Simulation summary

Hf4CN3 (Pm-3m) was studied in PET-MAD-S 1.6 (machine-learned potential), where its V/N equals 11.8 Å3/atom.
Within PBEsol, Fe3MoGe4 (R3) is found to have a V/N of 13.1 Å3/atom.
RuTaN2 (P-6) was studied in MACE-MPA-0 (machine-learned potential), where its V/N equals 10.8 Å3/atom.
Within r²SCAN, Al2AsSb (R3m) is found to have a V/N of 26.1 Å3/atom.
Within r2SCAN+rVV10, As4Sb2STe8 (C2/m) is found to have a V/N of 28.9 Å3/atom.
zinc-blende CdTe (F-43m) was studied in AM05, where its V/N equals 34.8 Å3/atom. In experiments on it, the volume is 34.01 Å³/atom (diffraction).
NbN (P63mc) was studied in PET-OMat-S (machine-learned potential), where its V/N equals 13.4 Å3/atom. Experimentally, NbN (Fm-3m) has a volume of 10.52 Å³/atom (diffraction).
ZnMgNBr (R3m) (at p = 1.5 GPa) was studied in r2SCAN+rVV10, where its V/N equals 14.6 Å3/atom.
Within PBE+U, Nb2Fe2SrO9 (Aea2) is found to have a V/N of 14.5 Å3/atom.
SnSi3O8 (P3) (at p = 1.5 GPa) was studied in rigid-ion Morse (force field), where its V/N equals 18.1 Å3/atom.
Ir6HfBaSi4 (P6/mmm) was studied in MACE-MPA-0 (machine-learned potential), where its V/N equals 16.7 Å3/atom.
rhombohedral MoS2 (at p = 0.5 GPa) was studied in GFN1-xTB (tight binding) (remark: doubtful: it relaxed to a cell whose proportions differ from the given one's by over 8%), where its V/N equals 17.6 Å3/atom. Measurements on MoS2 (R3m) at ambient pressure find a volume of 17.61 Å³/atom (diffraction).
Within PET-OMat-S (machine-learned potential), NiHfSi (F-43m) is found to have a V/N of 16.0 Å3/atom.
SnGe6Pb (Pm) (-2% isotropic strain within the (100) plane) was studied in MACE-MPA-0 (machine-learned potential), where its V/N equals 26.2 Å3/atom.
Hf2CSi (R-3m) (-2% isotropic strain within the (0001) plane) was studied in PBE, where its V/N equals 15.3 Å3/atom.
Within rev-vdW-DF2, HfSSe (P2/m) (-0.5% axial strain in the [001] direction) is found to have a V/N of 23.6 Å3/atom.
Within EAM (force field), Ni3Co3Cu2 (R-3m) (at p = 5 GPa) is found to have a V/N of 11.0 Å3/atom.
Mg3SeTe2 (Imm2) (+1.5% axial strain in the [100] direction) was studied in PET-MAD-S 1.6 (machine-learned potential), where its V/N equals 31.2 Å3/atom.
1T-HfSe2 (P-3m1) (-1% isotropic strain within the (0001) plane) was studied in PBE+D3(BJ), where its V/N equals 23.8 Å3/atom.
Pd3Pt3Fe2 (P4mm) was studied in PBEsol, where its V/N equals 14.2 Å3/atom.
Within SevenNet-0 (machine-learned potential), Ru2GdGe2 (I4/mmm) (-0.5% isotropic strain within the (001) plane) is found to have a V/N of 18.2 Å3/atom.
Within revPBE, fluorite CdF2 is found to have a V/N of 14.1 Å3/atom. Experiment gives CdF2 (Fm-3m) a volume of 13.03 Å³/atom (diffraction).
Within PBE+D3(BJ), Al4Se3Te3 (P2/m) (-0.5% isotropic strain within the (001) plane) is found to have a V/N of 23.9 Å3/atom.
Within WC, rhombohedral TiBaO3 (R3m) (+0.8% isotropic strain within the (10-10) plane) is found to have a V/N of 12.9 Å3/atom. As measured, unstrained TiBaO3 (R3m) has a volume of 12.85 Å³/atom (diffraction).
HfGe2SiO8 (P3) was studied in PBEsol, where its V/N equals 19.3 Å3/atom.
TiHfS4 (P-4m2) was studied in PET-OMat-S (machine-learned potential), where its V/N equals 19.6 Å3/atom.
Within SevenNet-l3i5 (machine-learned potential), CuInS2 (P63/mmc) is found to have a V/N of 23.8 Å3/atom. Measurements on CuInS2 (I-42d) find a volume of 21.04 Å³/atom (diffraction).
Within MACE-MPA-0 (machine-learned potential), LaPt4In (F-43m) (+1% biaxial strain in the (001) plane) is found to have a V/N of 19.5 Å3/atom.
Within PBEsol, Sn2GePb (Pmm2) is found to have a V/N of 33.0 Å3/atom.
Within PBE, WTiO5 (Cc) (+0.8% isotropic strain within the (100) plane) is found to have a V/N of 11.9 Å3/atom.
Within RPBE, Al2CoRh (P4/mmm) (+1.5% axial strain in the [100] direction) is found to have a V/N of 13.0 Å3/atom.
Within rigid-ion Morse (force field), SnTiSr2O6 (P4/mmm) (at p = 8 GPa) is found to have a V/N of 12.2 Å3/atom.